AM05 gives AlMn2Si (I4/mmm, No. 139) a magnetic moment of 1.05 μB per atom.
PBEsol predicts that HfO4Si (I41/amd, No. 141) has an average volume per atom of 10.7 Å³ per atom. As measured, it has a volume of 10.73 Å³/atom (diffraction).
MS1 gives the (100) Al2AsP surface (Pmn21, No. 31) (3.9 Å thick) (remark: doubtful: it includes the strain energy of another functional's geometry) a surface energy per unit area of 0.72 J m⁻².
LDA gives TiNiSi2 (P4/nmm) a mean density of states in a window of roughly ±0.2 eV centred on E_F of 0.733 states/eV per atom.
r²SCAN gives CoCu2Pt (I4/mmm, No. 139) an average volume per atom of 12.6 Å³ per atom.
LDA gives Al4PAs3 (P3m1) a hole eff. mass (directional harmonic avg.) of 0.308 m_0.
r2SCAN+D3(BJ)-ATM predicts that a neutral Fr interstitial in Fr2ZnSe2 (Ibam) (30-atom cell, from the pure elements) has an energy of formation of 2.04 eV.
PBEsol gives a V_Zn⁰ center in AlCa6Zn (C2/m, No. 12) (supercell size: 32 atoms) a mean density of states in a window of roughly ±0.4 eV centred on E_F of 0.931 states/eV per atom.
r²SCAN predicts that F substituting for Si (site 1 of 3) in orthorhombic BaSi2 (Pnma) (3.12% F) has a unit-cell parameter a of 8.892 Å, a cell parameter along the b axis of 6.784 Å, a unit-cell edge length c of 11.69 Å, an average of the 3 shortest interatomic distances from the doping site of 2.591 Å and a change in cell volume per atom of -0.505 %.
SG4 gives the (110) GaRuV surface (I4mm, No. 107) (10.6 Å thick) an electron work function of 4.63 eV.
rev-vdW-DF2 predicts that Ga2SeTe (P3m1, No. 156) has an average volume per atom of 27.8 Å³ per atom.
HSE06 gives the (101) CoGe3Ti4 surface (I4/mcm, No. 140) (4.4 Å thick) a mean density of states in a window of roughly ±0.2 eV centred on E_F of 0.437 states/eV per atom.
r²SCAN gives a Ga_Ge center (5-fold site) in Ca2Ge3InIr4 (C222, No. 21) (1 of 9 replaced) a unit-cell parameter a of 5.969 Å, a cell parameter along the b axis of 5.974 Å, a unit-cell edge length c of 10.50 Å, an average of the 5 shortest interatomic distances from the doping site of 2.504 Å and a change in cell volume per atom of 0.223 %.
r2SCAN+rVV10 gives a Ru_In center in Bi2Te3-type In2Te3 (1 of 14 replaced) a unit-cell parameter a of 4.290 Å, a unit-cell edge length c of 29.48 Å, an average of the 6 shortest interatomic distances from the doping site of 2.668 Å and a change in cell volume per atom of 1.603 %.
PBEsol predicts that Cu5Ge (C2/m) (remark: without LO-TO splitting) has an ω_max(Γ) of 237 cm⁻¹.
WC predicts that N substituting for O in LaNbPO (P4/nmm) (1 in 8) (remark: doubtful: it includes the strain energy of another functional's geometry) has a substitution energy E_sub of 4.27 eV.
rev-vdW-DF2 gives Sn4SeS3 (Cm) an average distance from Se to its 5 nearest neighbors of 2.923 Å and an average distance from S to its 5 nearest neighbors of 2.902 Å.
HSE06 predicts that a neutral Cu-on-Se antisite (3-fold site) in SrLaCuSe3 (P-1) (36-atom cell, from the pure elements) (remark: doubtful: it includes the strain energy of another functional's geometry) has an energy of formation of 4.17 eV.
mBJ gives Lu4Te3O4 (C2/m) a computed bandgap energy of 0.58 eV.
PBEsol predicts that As substituting for Si in Mo6GaSi (Pm-3) (1 in 4) has a mean density of states in a window of roughly ±0.4 eV centred on E_F of 0.474 states/eV per atom.
SCAN+rVV10 predicts that an As_S center in BaIn2S2Se2 (Cccm, No. 66) (1 of 8 replaced) has a computed HOMO-LUMO gap of 0.764 eV.
r²SCAN gives Co2PtPdSi2 (P-4m2) a computed bandgap energy of 0.00 eV.
r²SCAN predicts that GeIr4Si (Pmn21, No. 31) has a density of 17.37 g cm⁻³, an average nearest-neighbor distance of 2.454 Å, a unit-cell parameter a of 4.024 Å, a cell parameter along the b axis of 5.344 Å, a unit-cell edge length c of 7.730 Å and an average distance from Si to its 7 nearest neighbors of 2.490 Å.
r²SCAN gives the (100) B4HfNb2 surface (Immm, No. 71) (7.9 Å thick) a mean density of states in a window of roughly ±0.2 eV centred on E_F of 0.274 states/eV per atom.